Computed values

Formula & Symmetry & Case & Method & Remark & Result & expt. \\
\hline
CaSiTe$_4$Zn & I-4, no. 82 & - & AM05 & doubtful & harmonic mean of the directional hole effective masses 1.463 m_e & - \\
BiGeTe$_3$ & R-3, no. 148 & in the unit cell of GeSbTe$_3$ & rMS-RPBEl & - & theoretical E$_{gap}$ 0.2 eV & - \\
CuHfZn & P-6m2, no. 187 & - & PET-OMat-S (machine-learned potential) & - & E$_{form}$ -0.2 eV per atom & - \\
AlB2-type B$_2$Hf & P6/mmm, no. 191 & +1.5% [11-20] uniaxial strain & PET-OMAD-S (machine-learned potential) & - & E$_{strain}$ 3.455 meV atom⁻¹; stress along the uniaxial loading direction (positive for tension) 7.521 GPa & - \\
CNbTi$_2$ & C2/m, no. 12 & - & DFT-PBEsol & - & Poisson's ratio ν$_H$ in the Hill approximation 0.324; aggregate compressional wave velocity V$_P$ 6.391 km s⁻¹; speed of sound (shear waves, polycrystal) 3.264 km s⁻¹; θ$_D$ from the mean sound velocity 453.0 K & - \\
Na2InGaSe4 & I-4 & - & WC & - & atomic volume 28 Å^3/atom & - \\
InGa5P3Sb3 & P3m1 & - & MACE-MPA-0 (machine-learned potential) & - & elastic modulus C$_{44}$ 22.55 GPa; Poisson's ratio ν$_H$ in the Hill approximation 0.296; empirical-model Hv 3.651 GPa; aggregate compressional wave velocity V$_P$ 4.150 km s⁻¹; speed of sound (shear waves, polycrystal) 2.235 km s⁻¹; θ$_D$ from the mean sound velocity 249.6 K & - \\
LaLiAuAg & R3m & - & DFT-PBEsol & - & θ$_D$ from the mean sound velocity 150.3 K & - \\
BaGe$_2$O$_6$Pb & Fm-3m, no. 225 & - & DFT-r2SCAN & without LO-TO splitting & highest optical phonon frequency at Γ 716 cm^-1 & - \\
FeP$_2$ & Immm, no. 71 & - & DFT-PBEsol & - & volumetric mass density 5.271 g/cm³; average nearest-neighbor distance ⟨d$_{NN}$⟩ 2.274 Å; cell length a 3.626 Å; length of lattice vector b 3.926 Å; unit-cell parameter c 5.213 Å; mean bond length between the P site and its 3 nearest neighbours 2.289 Å & FeP2 (loellingite, Pnnm): density = 5.11 g/cm³ (298 K) \\
AlIn$_6$P$_7$ & R3m, no. 160 & - & DFT-r2SCAN & - & effective mass of electrons 0.10 m_e & - \\
AlMn$_2$Mo & Fm-3m, no. 225 & -4.5% equibiaxial strain in (001), other strain components zero & LAK & doubtful & mean density of states in a window of roughly ±0.2 eV centred on E$_F$ 0.390 states/eV per atom; ⟨v$_F$⟩ 3.600 10⁵ m/s; spin polarization P close to the Fermi level -11.18 %; largest single-site spin moment (m$_{max}$) 3.472 Bohr magnetons; E$_{strain}$ 57.05 meV atom⁻¹; avg. in-plane stress (+ = tension) -14.68 GPa & - \\
fluorite CdF$_2$ & - & - & AFQMC & - & cohesion energy 3.427 eV per atom & cohesive energy = 229.8 kcal/mol \\
Cs2PuBr6 & P-3m1 & - & DFT-PBEsol & - & volumetric mass density 5.052 g/cm³; average nearest-neighbor distance ⟨d$_{NN}$⟩ 2.966 Å; cell length a 7.688 Å; unit-cell parameter c 6.353 Å; mean nearest-neighbour distance of Br 2.726 Å & - \\
GaAl3AsSb3 & P3m1 & +2.4% uniaxial strain along [0001], other dimensions held & DFT-HSE06 & - & theoretical E$_{gap}$ 0.2 eV & - \\
CaF$_6$Si & R-3, no. 148 & - & AFQMC & - & cohesion energy 5.228 eV per atom & - \\
ordered Na$_{0.25}$Li$_{1.75}$O & Imm2, no. 44 & - & AFQMC & - & cohesion energy 3.814 eV per atom & - \\
Hf3ZrPd2 & P4mm & - & PET-OMat-S (machine-learned potential) & - & atomic volume 20 Å^3/atom & - \\
Br$_6$PoRb$_2$ & I4/m, no. 87 & - & SG4 & - & effective mass of electrons 0.58 m_e & - \\
Ag$_5$Zn & Pmmm, no. 47 & - & DFT-r2SCAN & - & mean density of states in a window of roughly ±0.2 eV centred on E$_F$ 0.234 states/eV per atom & - \\
Pb3Ga3Ge2SbO14 & P321 & - & DFT-HSE06 & - & minimum optical phonon frequency ω$_{min}$ at the Γ point (imaginary modes negative) -36.84 cm^-1 & - \\
Be$_3$F$_4$H$_4$Mg & C2, no. 5 & - & DFT-r2SCAN & - & largest normal-mode wavenumber at the simulation cell's Brillouin-zone center 2087 cm^-1 & - \\
ordered Mg$_{0.25}$Zn$_{0.75}$Te & P-43m, no. 215 & - & HISS+SOC & - & theoretical E$_g$ (direct) 2.363 eV & Mg0.25Zn0.75Te (alloy, F-43m): band gap = 2.4 eV (UV-vis-NIR transmittance) \\
alpha-NaFeO2-type HfN$_2$Sr & - & - & DFT (LDA) & doubtful: it includes the strain energy of another functional's geometry & E$_{form}$ -1.7 eV per atom & - \\
AsClTe & P6$_3$mc, no. 186 & - & PET-MAD-S 1.6+D3(BJ) (machine-learned potential) & without LO-TO splitting & highest optical phonon frequency at Γ 272 cm^-1 & - \\
NaMgBN2 & I-4m2 & - & WC & - & atomic volume 15 Å^3/atom & - \\
ordered BaPdTe$_{0.75}$Se$_{0.25}$ & Imm2, no. 44 & +1% (010) biaxial strain & BEEF-vdW & - & mean density of states in a window of roughly ±0.4 eV centred on E$_F$ 0.072 states/eV per atom & - \\
FNbO$_3$Rb$_2$ & I4mm, no. 107 & - & DFT-r2SCAN & - & E$_{form}$ -2.8 eV per atom & - \\
ordered Mg$_{0.2}$Zn$_{0.8}$Se$_{0.4}$Te$_{0.6}$ & I-4m2, no. 119 & - & DFT-r2SCAN & - & volumetric mass density 5.100 g/cm³; average nearest-neighbor distance ⟨d$_{NN}$⟩ 2.577 Å; cell length a 4.249 Å; unit-cell parameter c 29.81 Å; mean bond length between the Zn site and its 4 nearest neighbours 2.601 Å & - \\
Al$_2$TiW$_5$ & P-4m2, no. 115 & - & DFT-PBEsol & - & electron-phonon resistivity at 300 K 66 micro-ohm cm & - \\
ScPt2Si2 & I4/mmm & - & SevenNet-l3i5 (machine-learned potential) & doubtful: the cell is unstable against strain in DFT & elastic modulus C$_{11}$ 125.7 GPa; elastic modulus C$_{12}$ 145.0 GPa; elastic modulus C$_{13}$ 141.1 GPa; elastic modulus C$_{33}$ 245.5 GPa; elastic modulus C$_{44}$ 19.54 GPa & - \\
Ta2NbCN2 & Pm & +3% shear strain between [100] and [010] & DFT-r2SCAN & - & average nearest-neighbor distance ⟨d$_{NN}$⟩ 2.079 Å; shortest Ta–neighbor distance in the first coordination shell 2.030 Å; longest Ta–neighbour distance in the first coordination sphere 2.202 Å & - \\